{"compound": "Y3ScBi4O12", "space_group": "Pm", "method": "LDA", "remark": "doubtful: it includes the strain energy of another functional's geometry", "energy of formation [eV per atom]": -2.43}
{"compound": "B2 CoFe", "space_group": "Pm-3m", "experiment": "volume 11.66 Å³/atom (diffraction)", "method": "MACE-MPA-0 (machine-learned potential)", "volume [Å³ per atom]": 11.7}
{"compound": "Cs4MgCdSn2", "space_group": "Cm", "method": "r2SCAN", "volume [Å³ per atom]": 47.3}
{"compound": "CdSnCl6", "space_group": "R-3", "system": "on the lattice of CdRhCl6", "method": "PBEsol", "theoretical smallest direct gap [eV]": 2.139}
{"compound": "orthorhombic MoO3", "method": "LDA", "mean electron mass [electron masses]": 0.90}
{"compound": "Ti3Cu2Al", "space_group": "P4/mmm", "method": "LDA (VWN)", "density of states within about 0.2 eV of the Fermi level [states/eV per atom]": 1.034}
{"compound": "B3NAs2", "space_group": "P3m1", "method": "PBEsol", "volume [Å³ per atom]": 11.1}
{"compound": "Ta2WMo6", "space_group": "C2/m", "system": "under uniaxial strain of +1% in the [001] direction", "method": "r2SCAN", "lattice constant a [Å]": 13.11, "lattice constant b [Å]": 4.478, "lattice constant c [Å]": 5.333, "density [g/cm³]": 12.79, "mean distance to the nearest neighbour [Å]": 2.733, "shortest distance from Mo to its first shell of neighbours [Å]": 2.731}
{"compound": "PbSi5Ge6", "space_group": "C222", "method": "r2SCAN", "density [g/cm³]": 4.781, "mean distance to the nearest neighbour [Å]": 2.428, "lattice constant a [Å]": 5.659, "lattice constant b [Å]": 16.98, "lattice constant c [Å]": 5.662, "mean distance from the Pb site to its 4 nearest neighbours [Å]": 2.636}
{"compound": "GaBiSe2Te", "space_group": "P3m1", "system": "under biaxial strain of -0.8% in the (0001) plane", "method": "LDA", "density of states within about 0.2 eV of the Fermi level [states/eV per atom]": 0.111, "energy relative to the unstrained cell [meV/atom]": 1.040, "mean in-plane stress, positive in tension [GPa]": -0.786}
{"compound": "Ta3FePd", "space_group": "Cmme", "method": "EAM (force field)", "lowest optical phonon at the zone centre (negative if imaginary) [cm⁻¹]": 28.57}
{"compound": "C4Cl3CoO4Ge", "space_group": "R3", "method": "r²SCAN+rVV10", "energy of formation [eV per atom]": -0.86}
{"compound": "BaSrZr2O6", "space_group": "Amm2", "method": "PBEsol", "volume [Å³ per atom]": 14.4}
{"compound": "Mg4Zn3O7", "space_group": "R-3m", "system": "R-3m atomic arrangement with 14% mixed pairs", "method": "LAK", "theoretical band gap [eV]": 2.91}
{"compound": "C18H12BrN3O3", "space_group": "P-1", "method": "HSE06+D3", "density [g/cm³]": 1.715, "mean distance to the nearest neighbour [Å]": 1.200, "lattice constant a [Å]": 5.682, "lattice constant b [Å]": 7.663, "lattice constant c [Å]": 18.10, "mean distance from the Br site to its first shell of neighbours [Å]": 1.895}
{"compound": "AgScF4", "space_group": "P4/mmm", "method": "r2SCAN", "remark": "doubtful", "hole mass (harmonic mean over directions) [m_e]": 4.720}